| formula | symmetry | case | method | calculated band gap [eV] | measured |
|---|---|---|---|---|---|
| CdHg4Te5(100) surface | No. 44 | film thickness 9.2 Å | r2SCAN meta-GGA | 1.08 | bulk CdHg4Te5 (alloy, F-43m): band gap = 0.15 eV (295 K, standard empirical value) |